DFT-PBEsol predicts that AlCu₂Ir (space group R3m) (keeping the AgCu₂Al lattice) has a near-Fermi-level density of states (DOS, window half-width ≈ 0.2 eV) of 0.507 states/eV per atom.

DFT-PBE predicts that orthorhombic PdTi martensite (+3% strain applied along the [010] axis) has a first-shell Pd bond distance (max.) of 2.928 Å and a mean lateral strain ε_lat of -0.845 %.

DFT-PBEsol predicts that Au₅Sb (space group R32) (+1.6% biaxial (0001) strain at constant perpendicular cell length) has a near-Fermi-level density of states (DOS, window half-width ≈ 0.2 eV) of 0.271 states/eV per atom and an average in-plane stress (tensile positive) of 3.926 GPa.

DFT (LDA) predicts that Mo₃PtTe₈ (space group Pmm2) (+1.5% biaxial (010) strain at constant perpendicular cell length) has a near-Fermi-level density of states (DOS, window half-width ≈ 0.4 eV) of 0.420 states/eV per atom.

AM05 predicts that SnZnAg₆ (space group Pmm2) (+1.2% (100) biaxial strain) has a near-Fermi-level density of states (DOS, window half-width ≈ 0.2 eV) of 0.320 states/eV per atom.

optB88-vdW gives a sheet of NbSe2 (+1.5% uniaxial strain in its plane, at right angles to a shortest lattice vector) (remark: without LO-TO splitting) a highest Γ-point phonon frequency of 280 cm⁻¹.

SevenNet-0 (machine-learned potential) gives Pd₃Pt₂Ge₂Si₃ (space group P3m1) (remark: doubtful: it relaxed to a cell whose proportions differ from the given one's by over 8%) an E_form of -0.3 eV per atom.

When SiO2 (Cc) is measured, a = 18.49, b = 4.991 Å (single crystal, single-crystal X-ray diffraction, on the paper's own axes). When SiO2 (low tridymite (monoclinic), Cc) at ambient pressure is measured, the density is 2.26 g/cm³. DFT-PBEsol gives SiO2 (space group Cc) (at 4 GPa) a unit-cell edge length a of 4.930 Å, a lattice constant b of 8.086 Å, a lattice constant c of 7.931 Å, a volumetric mass density of 2.533 g/cm^3, a mean distance to the closest neighbouring atom of 1.610 Å and a distance from oxygen to the closest atom in its first coordination shell of 1.602 Å.